## Ga4Br7 [R-3m]
SCAN results
remark: doubtful: it includes the strain energy of another functional's geometry
E_form: -0.84 eV atom⁻¹

## Ca3SSe2 [P-6m2]
PET-OMat-S+D3(BJ) (machine-learned potential) results
shear modulus (VRH average): 33.47 GPa
polycrystalline Young's modulus (Hill): 83.38 GPa
second-order elastic constant C11: 94.92 GPa
second-order elastic constant C12: 34.50 GPa
second-order elastic constant C13: 29.15 GPa
second-order elastic constant C33: 117.5 GPa

## VCrB7C [Pm]
r²SCAN results
remark: doubtful: it includes the strain energy of another functional's geometry
E_form: -0.17 eV atom⁻¹

## Ga5InAsSb5 [Pmm2]
PBEsol results
density: 5.561 g cm⁻³
mean nearest-neighbour distance: 2.625 angstrom
unit-cell parameter a: 4.317 angstrom
lattice constant b: 4.328 angstrom
lattice constant c: 18.33 angstrom
mean distance d_avg of the 4 nearest atoms from the In site: 2.715 angstrom

## ordered W0.5Mo0.5Te2, two-dimensional (2D) nanosheet, uniaxial Δa/a_0 = +6%, with a the shortest lattice vector
vdW-DF-cx results
valence band maximum below the vacuum level: 5.02 eV

## beta-yttrium disilicate
PET-OMAD-S (machine-learned potential) results
mean atomic volume: 13.0 Å³ per atom
measured: volume = 12.91 Å³/atom (100 K, diffraction)

## WMoSTe3 [Pmc21], +3% biaxial strain in the (001) plane
r2SCAN+rVV10 results
calculated direct gap E_g,dir: 0.821 eV

## ordered Hf0.75Ti0.25Se2 [C2/m], +4.5% shear, axes [100] and [010]
optB88-vdW results
E(ε) − E(0): 1.806 meV per atom
shear stress: 0.517 GPa

## Ge5Si7 [Cm], (001) plane strained biaxially by +1%
PBEsol results
unit-cell parameter a: 20.36 angstrom
lattice constant b: 3.962 angstrom
lattice constant c: 6.747 angstrom
density: 3.603 g cm⁻³
mean nearest-neighbour distance: 2.387 angstrom
distance from germanium to the closest atom in its first coordination shell: 2.402 angstrom

## Sr2HfSnO6 [Fm-3m], at 2 GPa
optB88-vdW results
electron band mass: 0.35 m0

## AlBiFe2O6 [R3]
MACE-MPA-0 (machine-learned potential) results
mean atomic volume: 11.5 Å³ per atom

## TiSiC2 [R3m]
PBE results
calculated direct gap E_g,dir: 1.381 eV